Computed values

## Fe1 Mn1 Zn4 (P4/mmm), +1.6% [100] uniaxial strain
PET-OMat-S (machine-learned potential) results
volume: 13.7 Å³ per atom

## Co1 Cu1 Ge2 Hf2 (P3m1)
LDA results
volume: 15.0 Å³ per atom

## Na1 O2 Sc1 (R3m)
HSE06 results
volume: 12.0 Å³ per atom
lab value: Na1 O2 Sc1 (R-3m): volume = 11.77 Å³/atom (diffraction)

## Ga2 La1 Sc1 (P4/mmm), -0.5% [001] uniaxial strain
HSE06 results
volume: 22.5 Å³ per atom

## Ca1 Co2 Sb1 Si1 (I4mm)
MACE-MPA-0 (machine-learned potential) results
volume: 17.0 Å³ per atom

## C5 Ge1 Sn2 (P3m1)
LDA results
volume: 12.2 Å³ per atom

## SO3 (P21/c), +1.5% biaxial strain in the (001) plane
rVV10 results
volume: 13.5 Å³ per atom
lab value: unstrained SO3 (P21/c): volume = 13.78 Å³/atom (diffraction)

## Ga1 Re1 (P2₁3)
r2SCAN+SOC results
volume: 14.6 Å³ per atom

## Al1 Cl1 S1 (P3m1)
CHGNet 0.3.0+D3(BJ) (machine-learned potential) results
volume: 22.5 Å³ per atom

## CsN3 (P4/mmm)
HSE06 results
volume: 23.4 Å³ per atom

## Hf1 Ru1 Zr4 (P4/mmm)
r²SCAN results
volume: 21.1 Å³ per atom

## As1 Ga2 N1 (P3m1), -0.5% (0001) biaxial strain
HSE06 results
volume: 16.6 Å³ per atom